[rev-vdW-DF2] TaWMo2S8 (tantalum tungsten molybdenum sulfide) [P3m1, No. 156], on the lattice of TaWMo2Se8: average nearest-neighbor distance ⟨dNN⟩ = 2.463 Å, mean bond length between the S site and its 3 nearest neighbours = 2.463 Å
[MACE-MPA-0 (machine-learned potential)] Ba3MgSn4O12 (barium magnesium tin oxide) [Pmm2, No. 25] (remark: without LO-TO splitting): highest optical phonon frequency at Γ = 702 cm⁻¹
[PBEsol] NaLaZr2O6 (sodium lanthanum zirconium oxide) [P4/mmm, No. 123], on the lattice of NaLaTi2O6 (remark: doubtful): harmonic mean of the directional hole effective masses = 0.647 m₀
[PBE] Ta-Al compound TaAl [P4/mmm, No. 123]: electronic DOS in a window of about ±0.2 eV centered on the Fermi energy = 0.379 states/eV per atom, average vF = 5.662 10⁵ m/s, elastic constant C11 = 345.7 GPa, elastic constant C12 = 35.44 GPa, elastic constant C13 = 110.2 GPa, elastic constant C33 = 221.2 GPa
[PBEsol] CsVO2 (cesium vanadium oxide) [P4/mmm, No. 123] (remark: not the ground state): formation energy per atom = -0.23 eV/atom
[revTPSS] Mn-Fe-Pt compound MnFe2Pt [Pmm2, No. 25], -1.5% uniaxial strain along [010]: electronic DOS in a window of about ±0.2 eV centered on the Fermi energy = 0.770 states/eV per atom, degree of spin polarisation around EF = -31.91 %, maximum local spin moment = 3.403 μB
[PBE+D3(BJ)] ordered MoS0.75Se0.75Te0.5 [P3m1, No. 156]: lattice parameter a = 3.275 Å, c lattice constant = 25.45 Å, ρ = 6.828 g/cm³, average nearest-neighbor distance ⟨dNN⟩ = 2.509 Å, shortest S–neighbor distance in the first coordination shell = 2.421 Å, first-shell S bond distance (max.) = 2.431 Å
[AM05] manganese(II) selenide (MnSe) [F-43m, No. 216], spins ferromagnetic: electronic DOS in a window of about ±0.4 eV centered on the Fermi energy = 0.650 states/eV per atom, degree of spin polarisation around EF = -26.10 %, maximum local spin moment = 4.221 μB
[PBEsol] Cu-Zn compound CuZn [Pm-3m, No. 221], on the lattice of AuZn: elastic constant C44 = 40.15 GPa, Poisson's ratio (Hill) = 0.326 [expt.: unstrained CuZn (Pm-3m): C44 82.4 GPa (experiment), Poisson's ratio 0.356 (298 K, adiabatic, Hill average of single-crystal elastic constants, ultrasonic)]
[PET-OMAD-S (machine-learned potential)] GaAlSb2 [P3m1]: volume = 28.8 Å³/atom
[r2SCAN] wolframite-type magnesium tungsten oxide [P2/c, No. 13], -3% biaxial strain in the (010) plane (remark: doubtful): harmonic mean of the directional hole effective masses = 1.461 m₀
[PBE] HfGeO4 [P-4m2], at 3 GPa: lattice parameter a = 3.440 Å, c lattice constant = 5.391 Å, ρ = 8.202 g/cm³, average nearest-neighbor distance ⟨dNN⟩ = 1.950 Å, mean bond length between the Ge site and its 4 nearest neighbours = 1.924 Å